Simulation summary

Ba4Ru3O10 in Cmce, Bi substituting for Ru (site 1 of 2), 1 in 6; r²SCAN; DOS near EF (about ±0.4 eV) 0.256 states/eV per atom; DOS spin polarization near EF -66.27 %; net spin magnetic moment per cell 9 μB; maximum site-projected spin moment 1.443 μB
LaScRhSi2 in I-4m2; r2SCAN+rVV10; DOS near EF (about ±0.4 eV) 0.412 states/eV per atom
Cu2Pd5NiMg8 in P2/m; HSE06; DOS near EF (about ±0.4 eV) 0.319 states/eV per atom
AgPd4 in C2/m, Li replacing Pd (next to 4 Ag and 8 Pd), 1 in 28; HSE06; DOS near EF (about ±0.4 eV) 0.904 states/eV per atom
CuCa2O3 in Immm, Na replacing Ca, 1 in 10; BEEF-vdW; DOS near EF (about ±0.4 eV) 0.102 states/eV per atom
NbTiY2Si2 in P-4m2, neutral Ti-on-Nb antisite, 24-atom cell; GGA-PBEsol; DOS near EF (about ±0.4 eV) 0.934 states/eV per atom; DOS spin polarization near EF 1.87 %; net spin magnetic moment per cell 0.904 μB; maximum site-projected spin moment 0.079 μB
Co3Ta in P6_3/mmc, Cu replacing Co, 1 in 18; HSE06; DOS near EF (about ±0.4 eV) 0.462 states/eV per atom
TaSi2 in P3_212, In replacing Si, 1 in 18; GGA-PBEsol; DOS near EF (about ±0.4 eV) 0.298 states/eV per atom
Pt3Co in P-6m2; HSE06; DOS near EF (about ±0.4 eV) 0.621 states/eV per atom; DOS spin polarization near EF -33.85 %; maximum site-projected spin moment 2.396 μB [expt.: Pt3Co (Cu3Au type, Pm-3m): ordered moment = 1.64 μB (for Co, atomically ordered)]
δ-AuSn in P63/mmc, As substituting for Au, 1 in 16; r²SCAN; DOS near EF (about ±0.4 eV) 0.364 states/eV per atom
SrRuO3 in Imma; r²SCAN; DOS near EF (about ±0.4 eV) 0.292 states/eV per atom; DOS spin polarization near EF -85.18 %; maximum site-projected spin moment 1.427 μB [expt.: SrRuO3 (Pnma): ordered moment = 1.4 μB (for Ru, at a low temperature, by neutron diffraction, on a powder)]
AgPdV2 in C2/m; optPBE-vdW; DOS near EF (about ±0.4 eV) 1.198 states/eV per atom
NbZr2Hf2S10 in P3m1, I replacing S (site 4 of 10), 1 in 30; rMS-RPBEl; DOS near EF (about ±0.4 eV) 0.281 states/eV per atom
Y2IrNi in Fm-3m; HSE06; DOS near EF (about ±0.4 eV) 0.424 states/eV per atom
GaZr4GeC2 in P-6m2; optB88-vdW; DOS near EF (about ±0.4 eV) 0.346 states/eV per atom
Fe9HfSc2 in R-3m, neutral Fe-on-Sc antisite, 36-atom cell; GGA-PBEsol; DOS near EF (about ±0.4 eV) 0.997 states/eV per atom; DOS spin polarization near EF -3.44 %; net spin magnetic moment per cell 43.34 μB; maximum site-projected spin moment 2.837 μB
2H-NbSe2, Al replacing Nb, 1 in 8; r²SCAN (remark: doubtful: the cells may differ in a second way, such as a distortion that only some of them made, so their differences needn't come from the stated change); DOS near EF (about ±0.4 eV) 0.567 states/eV per atom
Rh3V in Pm-3m, Ag replacing Rh, 1 in 24; rev-vdW-DF2; DOS near EF (about ±0.4 eV) 0.805 states/eV per atom
ZnRhFeTa in F-43m; OFR2; DOS near EF (about ±0.4 eV) 0.295 states/eV per atom
V3S4 in P6_3/m; GGA-PBEsol; DOS near EF (about ±0.4 eV) 0.567 states/eV per atom
V3S2, Ti substituting for V (13-fold site) in a sheet, 16.7% Ti; HSEsol; DOS near EF (about ±0.4 eV) 0.447 states/eV per atom
TiGaCr3Se8 in R3m; GGA-PBEsol (remark: doubtful: the moment doesn't fit the electron count, so bands are partly filled on this k-mesh); DOS near EF (about ±0.4 eV) 0.268 states/eV per atom; DOS spin polarization near EF 75.10 %; maximum site-projected spin moment 2.752 μB
InAgY in P-62m; MGGAC; DOS near EF (about ±0.4 eV) 0.462 states/eV per atom
AlLaGe in P6_3/mmc, Zr replacing La (site 1 of 2), 1 in 12; HSE06; DOS near EF (about ±0.4 eV) 0.314 states/eV per atom
Y6In2O in Fm-3m, neutral O interstitial, 36-atom cell; GGA-PBEsol; DOS near EF (about ±0.4 eV) 0.793 states/eV per atom
Al2Nb2Ti in P4/mbm, Mo replacing Ti, 1 in 6; HSE06; DOS near EF (about ±0.4 eV) 0.487 states/eV per atom
WTaS2Se2 in P3m1, Sb replacing W, 1 in 4; vdW-DF-cx; DOS near EF (about ±0.4 eV) 0.460 states/eV per atom
Fe5Si3 in P63/mcm; AM05; DOS near EF (about ±0.4 eV) 0.958 states/eV per atom; DOS spin polarization near EF -42.53 %; maximum site-projected spin moment 1.812 μB [expt.: ordered moment = 1.55 μB (Mn5Si3 type, for Fe, other of two inequivalent Fe sites)]
Nb5Te4 in I4/m, N replacing Te, 1 in 12; r2SCAN+SOC; DOS near EF (about ±0.4 eV) 0.545 states/eV per atom
Sn3IrCa in I4mm, neutral Ir-on-Ca antisite, 25-atom cell; r²SCAN; DOS near EF (about ±0.4 eV) 0.412 states/eV per atom
Al8Sc3La in Cm, Ti replacing Sc (next to 12 Al, 3 La and 1 Sc), 1 in 9; GGA-PBEsol; DOS near EF (about ±0.4 eV) 0.599 states/eV per atom
LaBaTe2 in P4/mmm; r²SCAN; DOS near EF (about ±0.4 eV) 0.569 states/eV per atom